DFT results

- InAsS₄ in I4̄, tetragonal: HSE06 theoretical smallest valence-to-conduction band gap at the same k-point 3.427 eV
- Si₂C₃ in C2/m, monoclinic: GFN1-xTB (tight binding) theoretical smallest valence-to-conduction band gap at the same k-point 1.575 eV
- MgB₂C₂ in Pnnm, orthorhombic, under 15 GPa: HSE06 theoretical smallest valence-to-conduction band gap at the same k-point 2.602 eV
- Ga₅AlP₅As in P3m1, trigonal: PBEsol theoretical smallest valence-to-conduction band gap at the same k-point 1.159 eV
- Cu₂ZnGeSeSTe₂ in Cm, monoclinic: HSE06 (remark: doubtful) theoretical smallest valence-to-conduction band gap at the same k-point 0.579 eV
- LaIrH₆ in R3̄m, rhombohedral, ε_biax = +2.4% in the (112̄0) plane, all other strains zero: HISS theoretical smallest valence-to-conduction band gap at the same k-point 4.682 eV
- BeZn₃STe₃ in R3m, rhombohedral: r²SCAN+D3(BJ)-ATM theoretical smallest valence-to-conduction band gap at the same k-point 1.904 eV
- MoSnS4 in I-4, on the lattice of HfSnS4: HSE06 theoretical smallest valence-to-conduction band gap at the same k-point 0.398 eV
- In₂AlP₂As in Cm, monoclinic: DD-RSH-CAM theoretical smallest valence-to-conduction band gap at the same k-point 1.667 eV
- Cu₂SiS₂Te in Imm2, orthorhombic, under 12 GPa: r²SCANh theoretical smallest valence-to-conduction band gap at the same k-point 1.808 eV
- Ga2Al2P3Sb in R3m, +6.75% shear strain between [0001] and [1-100]: RS-DDH theoretical smallest valence-to-conduction band gap at the same k-point 0.741 eV
- Cs₂SrCdCl₆ in Fm3̄m, cubic: PBEsol theoretical smallest valence-to-conduction band gap at the same k-point 4.179 eV
- SrIn₂PbCl₆ in R3, rhombohedral: DD-r²SCANH theoretical smallest valence-to-conduction band gap at the same k-point 5.281 eV
- MgZnO₂ in I4₁/amd, tetragonal, -0.75% (001) biaxial strain: HSE06 theoretical smallest valence-to-conduction band gap at the same k-point 4.848 eV [observed: MgZnO2 (alloy, P63mc): band gap 4.5 eV (film)]
- Cs₂Mg₂SnTe₄ in C2/m, monoclinic: HSE06 theoretical smallest valence-to-conduction band gap at the same k-point 1.981 eV, mh* (harmonic average over directions) 0.757 m0, G_VRH 11.51 GPa, E_VRH 28.84 GPa, VRH Poisson's ratio 0.252, longitudinal acoustic velocity (polycrystalline average) 2.776 km s⁻¹
- ZrTiPt₂Si₂ in P4̄m2, tetragonal: HSE06 theoretical smallest valence-to-conduction band gap at the same k-point 1.814 eV
- Cd₃GeI₈ in R3̄m, rhombohedral, -0.5% (0001) biaxial strain: rMS-RPBEl theoretical smallest valence-to-conduction band gap at the same k-point 2.485 eV
- Ba₃SrZn₂S₆ in Cm, monoclinic: r²SCAN+D4+SOC theoretical smallest valence-to-conduction band gap at the same k-point 2.530 eV
- CdGaAlSSe₃ in P1, triclinic: HSE12 theoretical smallest valence-to-conduction band gap at the same k-point 3.288 eV, mh* (harmonic average over directions) 0.494 m0, G_VRH 21.71 GPa, E_VRH 54.75 GPa, VRH Poisson's ratio 0.261, longitudinal acoustic velocity (polycrystalline average) 3.873 km s⁻¹
- GaBNAs in P-6m2, at 1 GPa: PBE0 theoretical smallest valence-to-conduction band gap at the same k-point 1.141 eV
- calcium monoaluminate in P2₁/m, monoclinic, uniaxial strain ∥ [100]: -1.2%: optB86b-vdW theoretical smallest valence-to-conduction band gap at the same k-point 5.232 eV
- tetragonal CHN in I4mm, at 6 GPa: HSE06+D3 theoretical smallest valence-to-conduction band gap at the same k-point 7.311 eV
- Mg₃Zn₄S₅Se₂ in R3m, rhombohedral, +2.4% shear deformation between [0001] and [112̄0]: PBEsol theoretical smallest valence-to-conduction band gap at the same k-point 1.740 eV
- delafossite YCuO2 in R-3m: HSE06 theoretical smallest valence-to-conduction band gap at the same k-point 4.027 eV
- MgHgS₂ in P4̄m2, tetragonal, uniaxial strain ∥ [100]: -1%: TASK theoretical smallest valence-to-conduction band gap at the same k-point 2.351 eV
- Rb₂SeBr₄ in I4/mmm, tetragonal, +1% (110) biaxial strain: evGW0@r²SCAN theoretical smallest valence-to-conduction band gap at the same k-point 4.560 eV
- Pb₄SSe₂Te in R3m, rhombohedral: r²SCAN+SOC theoretical smallest valence-to-conduction band gap at the same k-point 0.162 eV
- In₂Ga₂P₃As in Cmm2, orthorhombic: HSE06 theoretical smallest valence-to-conduction band gap at the same k-point 1.479 eV
- MgHfF6 in Fm-3m: HSE06 theoretical smallest valence-to-conduction band gap at the same k-point 9.734 eV
- β-plumbous oxide, -0.5% (100) biaxial strain: LDA (VWN) theoretical smallest valence-to-conduction band gap at the same k-point 2.271 eV [observed: unstrained PbO (P4/nmm): smallest direct gap 2.84 eV (300 K, optical absorption)]
- AsNO in P-4, on the lattice of PNO: HSE06 theoretical smallest valence-to-conduction band gap at the same k-point 3.924 eV
- BSeF in P3m1, trigonal: HSE06+D3(BJ) theoretical smallest valence-to-conduction band gap at the same k-point 5.136 eV